Simulation summary

DFT-PBE predicts that body-centered cubic K has a bulk modulus K of 7 GPa. In experiments on it, the bulk modulus is 3.2 GPa (experimental value quoted from Kittel's table).
rev-vdW-DF2 predicts that As substituting for Ge in WGeSi (I4mm) (1 in 9) has a density of states within about 0.4 eV of the Fermi energy of 0.212 states/eV per atom.
DFT (LDA) gives a 2D form of ordered WSe₀.₂₅S₁.₇₅ (R3m) (2-layer stack) (remark: doubtful) an E_vac − E_CBM of 4.3 eV.
DFT-PBEsol gives a (112̄0) slab of HfTaNbC₃ (hafnium tantalum niobium carbide) (P3m1) (6.4 Å thick film) a work function φ of 4.0 eV.
DFT-PBEsol predicts that a (110) slab of RuCoZnGe (ruthenium cobalt zinc germanide) (F4̄3m) (4.1 Å thick film) has a surface energy σ of 1.9 J/m2.
PBE+D3(BJ) gives a 2D form of Hf₂ZrNb₂S₁₀ (hafnium zirconium niobium sulfide) (Cm) (1-layer slab) a heat of formation of -1.3 eV per atom.
DFT-PBEsol gives the (11-20) surface of Zn2SSe (R3m) (7.8 Å film) an E_vac − E_CBM of 3.7 eV.
DFT-PBE gives Sn₄PbSeTe₄ (I4mm) (remark: doubtful: the gap is so narrow that the bands may be inverted) a direction-averaged hole mass mh (harmonic mean) of 0.102 m_e.
hybrid DFT (HSE06) predicts that CsMnI₃ (cesium manganese iodide) (P6₃/mmc) has a calculated largest energy gap near the Fermi level of 3.962 eV, a calculated HOMO-LUMO energy gap ΔEHL of 3.962 eV and a largest atomic spin magnetic moment of 4.514 Bohr magnetons. Experimentally, it has an ordered moment of 3.7 μB (powder, for Mn, neutron diffraction).
DFT-PBE predicts that Ni₂Ga₃ intermetallic (P3̄m1) has a density of states within about 0.2 eV of the Fermi energy of 0.290 states/eV per atom.
DFT-PBEsol predicts that the ordered Ga₀.₅Al₀.₅As₀.₅Sb₀.₅(112̄0) surface (P3m1) (8.4 Å thick film) has a surface energy σ of 0.5 J/m2.
DFT (r2SCAN) predicts that the (11-20) surface of InGaN2 (R-3m) (4.7 Å film) (remark: doubtful) has a work function φ of 4.7 eV.
BLYP gives the NiTiGeSi(100) surface (Pmn2₁) (3.9 Å thick film) (remark: doubtful) a density of states within about 0.2 eV of the Fermi energy of 0.665 states/eV per atom.
DFT (r2SCAN) gives a (110) slab of hawleyite (CdS) (12.4 Å thick film) an ionization energy of 6.3 eV. Experiment gives CdS (phase not stated) an ionisation energy of 6.7 eV (single crystal, (110) face, 1x1 surface).
DFT-PBEsol predicts that the (100) surface of Cs2Se3 (Cmc21) (4.1 Å film) has an E_vac − E_CBM of 3.0 eV.
WC predicts that the δ-TiH₂(110) surface (4.6 Å thick film) (remark: doubtful: it includes the strain energy of another functional's geometry) has a surface energy σ of 1.8 J/m2.
DFT (LDA) predicts that ordered ZnSe₀.₅Te₀.₂₅S₀.₂₅ (I4̄2m) has a static dielectric constant of 10.
DFT (r2SCAN) gives Ba3Sr2Ta2Nb2O15 (P3m1) a direction-averaged hole mass mh (harmonic mean) of 1.534 m_e.
DFT-PBEsol predicts that the SiO₂(110) surface (I4̄) (6.3 Å thick film) (remark: doubtful: it includes the strain energy of another functional's geometry) has a surface energy σ of 1.7 J/m2. When SiO2 (phase not stated) is measured, the mean surface energy is 0.287 J/m² (surface free energy in vacuo).
DFT-PBEsol predicts that the (010) surface of W2MoGe2Si4 (C2/m) (4.6 Å film) has a work function φ of 4.7 eV.
r²SCAN+D3(BJ) gives the tetragonal LaC₂(100) surface (I4/mmm) (3.9 Å thick film) a density of states within about 0.2 eV of the Fermi energy of 0.321 states/eV per atom.
MACE-MPA-0 (machine-learned potential) predicts that W_Nb in Ti₂NbN₃ (titanium niobium nitride) (I4/mmm) (1 of 5 replaced) has an energy of substitution of 1.5 eV.
DFT-PBEsol gives a 2D form of HfNbS₄ (hafnium niobium sulfide) a work function φ of 6.1 eV.
DFT (r2SCAN) predicts that MgNa₄Te₂BrCl (I4mm) (remark: doubtful: it includes the strain energy of another functional's geometry) has a heat of formation of -1.4 eV per atom.